| Formula | Symmetry | System | Method | Result | experimental value |
|---|---|---|---|---|---|
| SbBN2 | P-6m2 | - | rev-vdW-DF2 | formation energy per atom 1.07 eV atom⁻¹ | - |
| ScGa2AlO6 | R3 | (0001) biaxial strain, ε = -2.25% | DFT (PBEsol) | CBM effective mass 0.39 m₀ | - |
| orthorhombic MnNiGe | - | [010] axis strained uniaxially by +1.2% | DFT (PBE) | a-axis length 5.978 Å; lattice parameter b 3.708 Å; cell parameter along the c axis 7.087 Å; density 7.875 g/cm³; ⟨d_NN⟩ 2.396 Å; minimum first-shell coordination distance d_min of Mn 2.530 Å | MnNiGe (Pnma): a = 6.041, b = 3.717, c = 7.078 Å (100 K, synchrotron powder XRD, on the paper's own axes) |
| HfTiSi2 | Cmmm | - | r2SCAN meta-GGA | density of states within about 0.2 eV of the Fermi energy 0.448 states/eV per atom | - |
| Ti2SiGe | P2/m | - | PET-OMat-S (machine-learned potential) | formation energy per atom -0.50 eV atom⁻¹ | - |
| Tl2BiSbTe4 | C2/m | - | r2SCAN meta-GGA | computed minimum direct energy gap 0.289 eV | - |
| RuCoPdNi | Pmmm | (001) biaxial strain, ε = +1.5% | DFT (PBE) | magnetization M 1.09 μB/atom | - |
| Cs2Sr8Si3S5 | Fmm2 | - | DFT (PBE) | V/N 33.4 Å^3/atom | - |